Within r²SCAN, the lead strontium tantalum sulfide Pb<sub>3</sub>SrTa<sub>2</sub>S<sub>9</sub> (space group P-3m1) is found to have an effective mass of electrons of 0.33 mₑ.

the ruthenium cobalt nickel silicide RuCo<sub>2</sub>Ni<sub>2</sub>Si<sub>10</sub> (space group R3m) (at 12 GPa) was studied in r²SCAN, where its ΔV/V<sub>0</sub> equals -5.536 %.

Within rev-vdW-DF2, 2H-NbS<sub>2</sub> (space group P6<sub>3</sub>/mmc) (+0.75% uniaxial strain along [1-100]) is found to have a volume per atom of 18.9 A^3/atom.

ZnSiSbP (space group I212121) was studied in r2SCAN0, where its calculated lowest direct band-gap energy E<sub>dir</sub> equals 1.872 eV.

the magnesium cadmium mercury sulfide MgCd<sub>2</sub>HgS<sub>4</sub> (space group P3m1) (on the lattice of MgCd2HgSe4) was studied in r²SCAN, where its C33 equals 64.40 GPa, its C44 equals 17.17 GPa, its VRH Poisson's ratio equals 0.245, its longitudinal sound speed in the polycrystalline material equals 3.687 km s⁻¹, its transverse elastic wave velocity in the polycrystal equals 2.141 km s⁻¹ and its Debye temperature from elastic constants equals 231.8 K.

the indium gallium zinc oxide InGaZnO<sub>4</sub> (space group R3m) (+3% biaxial strain in the (11-20) plane) was studied in r2SCAN+D4, where its effective mass of electrons equals 0.21 mₑ. Measurements on unstrained InGaZnO4 (amorphous) find an electron mass of 0.34 m_e.

the lithium tin fluoride Li<sub>2</sub>SnF<sub>6</sub> (space group R3) was studied in GGA-PBEsol, where its effective mass of electrons equals 0.85 mₑ.

Within r²SCAN, the ruthenium hafnium carbide Ru<sub>2</sub>Hf<sub>2</sub>C<sub>3</sub> (space group C2/m) (on the lattice of Cr2Hf2C3) is found to have a density of states within about 0.2 eV of the Fermi energy of 0.491 states/eV per atom.

Within GGA-PBEsol, the Sc-Hf-Tl compound ScHf<sub>4</sub>Tl<sub>5</sub> (space group P4/mmm) (on the lattice of ScTi4Tl5) (remark: doubtful) is found to have a density of states within about 0.2 eV of the Fermi energy of 0.686 states/eV per atom.

Within HSE06, the strontium indium germanide Sr<sub>2</sub>In<sub>6</sub>Ge (space group P-3m1) is found to have a bulk elastic modulus of 40 GPa.

Within r²SCAN, the La-Pd-Rh compound La<sub>4</sub>Pd<sub>3</sub>Rh (space group Cm) (Cm order) is found to have an a of 7.932 Å, a b lattice parameter of 9.209 Å, a length of lattice vector c of 5.862 Å, a calculated density of 8.101 g/cm^3 and a ⟨d<sub>NN</sub>⟩ of 2.964 Å.

Mg<sub>6</sub>Te<sub>5</sub>Se (space group C2/m) was studied in vdW-DF2 (remark: without LO-TO splitting), where its top zone-centre optical mode equals 267 1/cm.

Within GGA-PBEsol, the titanium iron cobalt germanide TiFeCoGe (space group F-43m) (on the lattice of CrFeCoGe) is found to have a calculated band gap of 0.00 eV.

the iridium germanide IrGe (space group P2<sub>1</sub>/c) was studied in HSE06, where its formation enthalpy equals -0.38 eV/atom. As measured, IrGe (Pnma) has a formation enthalpy of -66.2 kJ/mol (by direct synthesis calorimetry).

the Y-Ag-Al compound YAgAl (space group P-6m2) was studied in r²SCAN, where its formation enthalpy equals -0.46 eV/atom.

the nickel silicide Ni<sub>7</sub>Si (space group Fm-3m) (-1.2% uniaxial strain along [111]) was studied in r²SCAN, where its density of states within about 0.2 eV of the Fermi energy equals 0.912 states/eV per atom, its spin polarization P close to the Fermi level equals -59.07 % and its highest spin magnetic moment among all atomic sites equals 0.776 μB.